Simulation summary

DFT-PBEsol predicts that wurtzite CdSe (P6₃mc) has a bulk modulus of 52 GPa. Experimentally, it has a bulk modulus of 53 GPa (wurtzite).
DFT-PBEsol gives Cu a bulk modulus of 160 GPa. Experimentally, it has a bulk modulus of 140 GPa (293 K, soft).
GFN1-xTB (tight binding) gives TiMoS₄ (P-6m2) (remark: doubtful: it relaxed to a cell whose proportions differ from the given one's by over 8%) a bulk modulus of 54 GPa.
DFT (LDA) predicts that L12 NbRu₃ (at 7.5 GPa) has a bulk modulus of 349 GPa.
DFT-PBEsol gives 2H-AlP a bulk modulus of 87 GPa. In experiments on AlP (F-43m), the bulk modulus is 95 GPa.
DFT-r2SCAN predicts that bcc Ti has a bulk modulus of 101 GPa. Measurements on it find a bulk modulus of 89.6 GPa (β, adiabatic, just above the α-β transformation temperature).
DFT-PBE gives rock-salt ZnS a bulk modulus of 88 GPa. In experiments on it, the bulk modulus is 85 GPa (high-pressure phase, extrapolated to zero pressure, diamond-anvil powder XRD).
PET-OMat-S (machine-learned potential) gives cubic perovskite PbMoO₃ a bulk modulus of 155 GPa.
DFT (LDA) gives In₂GaAlSb₄ (Pmm2) a bulk modulus of 51 GPa.
PET-OMAD-S (machine-learned potential) predicts that ZrSiC₂ (P6₃mc) has a bulk modulus of 161 GPa.
PET-MAD-S 1.6 (machine-learned potential) gives La₂PdCuSb₄ (P-4m2) a bulk modulus of 64 GPa.
MACE-MPA-0 (machine-learned potential) predicts that In₄PAsSb₂ (I-4) has a bulk modulus of 46 GPa.